Calculated properties

[PW91] tetragonal HfZr3Se8 (P-4m2): V/N = 24.1 Å^3/atom
[DFT (PBEsol)] trigonal BaAlGeH (P3m1), -2.25% uniaxial strain along [0001]: V/N = 20.3 Å^3/atom; vs lab value: unstrained BaAlGeH (P3m1): volume 21.32 Å³/atom (300 K, diffraction)
[PBE+D3(BJ)] W2SSe3 (P-3m1): V/N = 19.2 Å^3/atom
[DFT (PBE)] orthorhombic silica (C2221), -1% biaxial strain in the (001) plane: V/N = 15.4 Å^3/atom; vs lab value: unstrained SiO2 (C2221): volume 15.08 Å³/atom (diffraction)
[DFT (PBEsol)] YScGaN3 (P3m1): V/N = 11.6 Å^3/atom
[PET-OMat-S (machine-learned potential)] tetragonal Cd2Zn3O5 (I-4m2): V/N = 14.1 Å^3/atom
[DFT (PBEsol)] Nb2S5 (P2/m), at 3 GPa: V/N = 22.9 Å^3/atom
[WC] orthorhombic Cd2Sn2S3Te (Pmmm), at 4 GPa: V/N = 22.5 Å^3/atom
[PET-OMAD-S (machine-learned potential)] orthorhombic Hf3ZrO8 (Amm2), +1% uniaxial strain along [001]: V/N = 11.0 Å^3/atom
[r2SCAN meta-GGA] monoclinic Sn2Si3 (C2/m): V/N = 25.3 Å^3/atom
[PET-MAD-S 1.6 (machine-learned potential)] tetragonal Pb2CaTa3O9 (P4/mmm): V/N = 13.2 Å^3/atom
[PET-OMat-S+D3(BJ) (machine-learned potential)] monoclinic KH2PO3S (Cm), +3% biaxial strain in the (100) plane: V/N = 14.6 Å^3/atom; vs lab value: unstrained KH2PO3S (Cm): volume 14.40 Å³/atom (293 K, diffraction)
[DFT (PBEsol)] trigonal LiNbS2 (P-3m1): V/N = 15.7 Å^3/atom; vs lab value: LiNbS2 (P63/mmc): volume 15.49 Å³/atom (diffraction)
[DFT (PBE)] Sn2SSe (R-3m), at 2 GPa: V/N = 25.3 Å^3/atom
[DFT (PBEsol)] monoclinic Hf5InN6 (C2/m): V/N = 11.5 Å^3/atom
[r2SCAN meta-GGA] B33 ZrNi, -2.4% biaxial strain in the (001) plane: V/N = 16.2 Å^3/atom; vs lab value: unstrained ZrNi (Cmcm): volume 16.65 Å³/atom (diffraction)
[DFT (PBEsol)] monoclinic Pb8S7Se (P2/m), -0.75% biaxial strain in the (001) plane: V/N = 25.9 Å^3/atom
[PET-OMat-S (machine-learned potential)] orthorhombic HfVNbN3 (Imm2), at 16 GPa: V/N = 10.1 Å^3/atom
[DFT-LDA] CdCl2-type nickel dioxide, started as C2/m: V/N = 9.4 Å^3/atom
[r2SCAN meta-GGA] t-lanthanum niobate, +1% biaxial strain in the (001) plane: V/N = 14.3 Å^3/atom; vs lab value: unstrained LaNbO4 (C2/c): volume 13.95 Å³/atom (diffraction)
[rev-vdW-DF2] monoclinic Ge2STe (Cm): V/N = 25.0 Å^3/atom
[DFT (PBEsol)] trigonal Sr2VSnS6 (P-3m1), at 3 GPa: V/N = 20.7 Å^3/atom
[DFT (PBEsol)] rhombohedral Mn2ZrTiO6 (R3), +1.5% uniaxial strain along [1-100]: V/N = 11.2 Å^3/atom
[SevenNet-0+D3(BJ) (machine-learned potential)] monoclinic PbCd5S3Se3 (Cm): V/N = 28.1 Å^3/atom